orthorhombic CrAs in Pnma | optB88-vdW | unit-cell edge length a: 5.610 angstrom | lattice parameter b: 3.649 angstrom | c lattice constant: 6.186 angstrom; vs experiment: a = 5.741, b = 3.486, c = 6.222 Å (diffraction, on the paper's own axes)
cubic EuF2 in Fm-3m | revPBE+D3 | heat of formation: -3.74 eV atom⁻¹; vs experiment: formation enthalpy -1188 kJ/mol
antiferroelectric orthorhombic HfPbO3 | r2SCAN+D4 | polycrystalline shear modulus G: 80.6 GPa | polycrystalline elastic modulus E: 203 GPa | polycrystalline Poisson's ratio ν: 0.257 | c11: 209 GPa | c12: 91.7 GPa | c13: 66.2 GPa
KIO4 in I41/a | HSE06, corrected for spin-orbit coupling | heat of formation: -0.61 eV atom⁻¹; vs experiment: formation enthalpy -460.6 kJ/mol (298 K)
spinel-type K2ZnC4N4 | vdW-DF-cx | bulk modulus B: 17 GPa
tetragonal TlSe | GGA-PBE | c lattice constant: 7.151 angstrom; vs experiment: a = 8.03, c = 7.01 Å (tetragonal)
monoclinic ordered Ba0.6Sr0.4TiO3 in C2/m, r²SCAN-relaxed geometry | LAK | calculated Eg^dir: 2.45 eV; vs experiment: Ba0.6Sr0.4TiO3 (alloy, Pm-3m): smallest direct gap 3.55 eV (film, optical transmission)
rutile SnO2, r²SCAN-relaxed geometry | CAM-B3LYP | calculated E_gap: 5.94 eV; vs experiment: band gap 3.7 eV (n-type)
rhombohedral S in R-3 | r2SCAN0 | calculated Eg^dir: 4.26 eV
α-TeO2 | HSE06, corrected for spin-orbit coupling | calculated E_gap: 4.06 eV; vs experiment: band gap 3.58 eV (powder, 295 K, diffuse reflectance)
tetragonal ZrSiO4 in I4_1/amd | SCAN | c33: 484 GPa | c44: 105 GPa | c66: 44.9 GPa; vs experiment: C33 490 GPa (ultrasonic pulse superposition and phase comparison), C44 113.6 GPa (zircon), C66 48.2 GPa (zircon)
cubic EuB6 in Pm-3m | GGA-PBE | average volume per atom: 10.2 Å3/atom; vs experiment: volume 10.51 Å³/atom (diffraction)
orthorhombic K2O2 in Cmce, r²SCAN-relaxed geometry | RPA | heat of formation: -1.24 eV atom⁻¹; vs experiment: formation enthalpy -494.1 kJ/mol (298.15 K)
NaCl-type YbSe | r2SCAN-L | average volume per atom: 24.9 Å3/atom; vs experiment: volume 22.67 Å³/atom (diffraction)
B32 InLi | GGA-PBEsol | heat of formation: -0.30 eV atom⁻¹
TaMn2 in P63/mmc | rev-vdW-DF2 | average volume per atom: 12.9 Å3/atom; vs experiment: volume 13.26 Å³/atom (diffraction)
monoclinic In2Ag2GeSe6 in Cc | r²SCAN | calculated E_gap: 0.85 eV; vs experiment: optical gap 1.59 eV (single crystal, 200 K)
alpha-MnS in Fm-3m | r2SCAN+D4 (remark: in its own antiferromagnetic order) | magnetic moment: 0.00 μB per atom
zircon VGdO4 | DFT-LDA | Gd spin magnetic moment ms: 6.79 μB
hexagonal CdSe | PBE0 | heat of formation: -0.77 eV atom⁻¹; vs experiment: formation enthalpy -144.4 kJ/mol (298 K, third-law analysis of optical vapour pressures and published emf data)
rock salt LiCl | BLYP | polycrystalline shear modulus G: 16.4 GPa | polycrystalline elastic modulus E: 41.3 GPa | polycrystalline Poisson's ratio ν: 0.263 | c11: 41.1 GPa | c12: 23.0 GPa | c13: 23.0 GPa; vs experiment: shear modulus 20.04 GPa (rock salt, 300 K, Hill average of single-crystal constants, ultrasonic pulse), Young's modulus 47.97 GPa (NaCl structure, polycrystal, 298 K, Voigt-Reuss-Hill average of single-crystal constants, from single-crystal elastic constants), Poisson's ratio 0.248 (NaCl structure, polycrystal, 298 K, Voigt-Reuss-Hill average of single-crystal constants, from single-crystal elastic constants), C11 49.27 GPa (single crystal, 295 K), C12 22.8 GPa (rock-salt, single crystal, 298 K)
monoclinic MnB4 in P2_1/c | revPBE+D3 | bulk modulus B: 293 GPa; vs experiment: bulk modulus 254 GPa (monoclinic, Peierls-distorted, synchrotron powder X-ray diffraction in diamond anvil cell)
rhombohedral CrCuO2 in R-3m | RPBE | c33: 399 GPa | c44: 31.6 GPa | c66: 62.8 GPa; vs experiment: C33 470 GPa (experimental value quoted from Aktas et al.)
MAX-phase AlCr2C | DFT-LDA | average volume per atom: 10.5 Å3/atom